When monoclinic iron titanium oxide (Fe2Ti2O7) (space group Cm) is calculated with r²SCAN+U, the maximum magnetic moment on an individual atom is 3.70 μ_B, the magnetization is 0.00 T and the FM stabilisation energy against the most favourable competing order is -222 meV per magnetic atom.

We ran DFT (r2SCAN) on orthorhombic calcium ruthenium oxide (Ca3RuO5) (space group Pbcm) and found that its maximum magnetic moment on an individual atom is 1.74 μ_B, its magnetization is 0.00 T and its FM stabilisation energy against the most favourable competing order is -73 meV per magnetic atom.

When monoclinic strontium yttrium cobalt oxide (Sr2YCoO5) (space group P21) is calculated with r²SCAN+U, the maximum magnetic moment on an individual atom is 2.79 μ_B, the magnetization is 0.00 T and the FM stabilisation energy against the most favourable competing order is -7 meV per magnetic atom.

We ran r²SCAN+U on Ca4V3O7 (space group R-3) and found that its maximum magnetic moment on an individual atom is 2.23 μ_B, its magnetization is 0.00 T and its FM stabilisation energy against the most favourable competing order is -112 meV per magnetic atom.

When rhombohedral manganese cobalt silicide (Mn3CoSi4) (space group R3) is calculated with DFT (r2SCAN), the maximum magnetic moment on an individual atom is 2.10 μ_B, the magnetization is 0.79 T, the magnitude of the spin polarisation P at the Fermi energy is 58 % and the FM stabilisation energy against the most favourable competing order is 34 meV per magnetic atom.

When trigonal zinc manganese oxide (ZnMnO2) (space group P3m1) is calculated with r²SCAN+U, the maximum magnetic moment on an individual atom is 3.98 μ_B, the magnetization is 0.00 T and the FM stabilisation energy against the most favourable competing order is -140 meV per magnetic atom.

When Cu3NiO5 (space group P1) is calculated with r²SCAN+U, the maximum magnetic moment on an individual atom is 1.66 μ_B, the magnetization is 0.09 T, the magnitude of the spin polarisation P at the Fermi energy is 70 % and the FM stabilisation energy against the most favourable competing order is -78 meV per magnetic atom.

We ran DFT (r2SCAN) on SrCr3Si (space group P4/nmm) and found that its maximum magnetic moment on an individual atom is 2.99 μ_B and its magnetization is 0.00 T.

We ran hybrid DFT (HSE06) on tetragonal NiBO2 (space group I-42d) and found that its maximum magnetic moment on an individual atom is 0.93 μ_B, its magnetization is 0.37 T and its FM stabilisation energy against the most favourable competing order is 2.9 meV per magnetic atom.

We ran r²SCAN+U on CoNbF6 (space group P-1) and found that its maximum magnetic moment on an individual atom is 2.62 μ_B, its magnetization is 0.00 T and its FM stabilisation energy against the most favourable competing order is -1 meV per magnetic atom.

When rhombohedral manganese oxide (Mn2O3) (space group R-3) is calculated with r²SCAN+U, the maximum magnetic moment on an individual atom is 4.06 μ_B, the magnetization is 0.00 T and the FM stabilisation energy against the most favourable competing order is -18 meV per magnetic atom. Experimentally, Mn2O3 (Pbca) has an ordered moment of 3.5 μB (for Mn, 2 K, neutron powder diffraction).

When tetragonal ScCr2Zn intermetallic (space group P4/mmm) is calculated with DFT (r2SCAN), the maximum magnetic moment on an individual atom is 2.95 μ_B, the magnetization is 0.00 T and the magnitude of the spin polarisation P at the Fermi energy is 0.00 %.